DFT results

O4 Ta1 Y1 [P21] by HSE06@PBE => calculated maximum bandgap in the neighbourhood of the Fermi energy 5.066 eV, calculated gap between the highest occupied and lowest unoccupied levels 5.066 eV [observed: O4 Ta1 Y1 (phase not stated): optical gap = 5.1 eV (undoped, absorption and luminescence spectra)]
SnSi5 [Imm2], (010) surface, 17.8 Å film, hydrogen-capped by r²SCAN+rVV10 => electron affinity χ 3.7 eV
Ge3 N8 Si3 [Pm], N-site O (site 7 of 8), 1 in 16 by PBE+D3 => calculated maximum bandgap in the neighbourhood of the Fermi energy 2.874 eV, calculated gap between the highest occupied and lowest unoccupied levels 0.000 eV
Pt3SeS5 [R3], sheet, 2 layers by HSE06 => calculated bandgap 1.3 eV
CsCl-type HfOs by PBEsol (remark: doubtful) => formation energy per atom -0.7 eV/atom [observed: formation enthalpy = -0.484 eV/atom]
Re1 S2 Sn1 Te2 [Imm2], Te-site As (3-fold site), 25% As by PBEsol => DOS within ~0.4 eV of EF 0.377 states/eV per atom
ZrGa2-type TiAl2, (0 1 0) facet, 6.0 Å film by PBE (remark: doubtful: it includes the strain energy of another functional's geometry) => surface energy 1.5 J m-2
HfGeSi2O8 [C2], neutral O vacancy (2-fold site), 24-atom cell by HSE06@PBE => calculated gap between the highest occupied and lowest unoccupied levels 2.012 eV
In3 N7 Sc4 [C2/m], neutral Sc-site vacancy (site 1 of 2), 42-atom cell, from the pure elements by PBEsol (remark: doubtful) => energy of formation 9.2 eV
cubic GaN by mBJ => calculated bandgap 2.7 eV [observed: band gap = 3.28 eV (zincblende)]
Mg1 O2 Zn1 [Pmc21], neutral O-site vacancy (site 1 of 2), 32-atom cell, from the pure elements by MACE-MPA-0 (machine-learned potential) => energy of formation 5.3 eV
Bi2 S1 Te2, two-dimensional crystal by HSEsol => electron affinity χ 4.6 eV
Li1 Sb1 Sr1 [Pnma], (0 1 0) facet, 4.7 Å film by LDA => surface energy 0.7 J m-2
Co2 Hf1 Ni2 Si4 Zr1 [C222] by MACE-MPA-0 (machine-learned potential) => formation energy per atom -0.8 eV/atom
Nb1 O8 Ta1 Y2 [C2] by LAK (remark: doubtful: it includes the strain energy of another functional's geometry) => formation energy per atom -3.6 eV/atom
Cd1 Cl2 [R-3m], two-dimensional crystal, 1 layer by PBEsol+D3(BJ) => IP 7.9 eV
AlN [Fm-3m], (001) surface, 10.1 Å film by r2SCAN => electron affinity χ 1.1 eV [observed: AlN (P63mc): electron affinity = 1.9 eV]
ZnI2O6 [P3] by HSE06@PBE => calculated bandgap 4.3 eV [observed: ZnI2O6 (P21): band gap = 3.9 eV (powder, optical absorption edge)]
hexagonal MoTe2, two-dimensional crystal, 3 layers by rev-vdW-DF2 => calculated bandgap 0.8 eV [observed: MoTe2 (P63/mmc): optical gap = 1.1 eV (nanostructure, 1 layer, absorption spectrum)]
Ba3 In2 Sb4 [C2/m] by SevenNet-0 (machine-learned potential) => formation energy per atom -0.8 eV/atom
Nb5 Sb4 [I4/m] by PBE => formation energy per atom -0.3 eV/atom
Al1 N2 Sc1 [P4/mmm], neutral Al-site vacancy, 32-atom cell by r2SCAN => maximum site-projected spin moment 0.099 Bohr magnetons
C1 Cr1 S1 [Pmn21], neutral C-site vacancy, 24-atom cell by WC => DOS within ~0.4 eV of EF 0.650 states/eV per atom
B20 CoSi [P213], (0 0 1) facet, 11.1 Å film by PBE => mean NN distance 2.318 Å, film thickness (nucleus to nucleus) 9.604 Å, min. internuclear distance 2.292 Å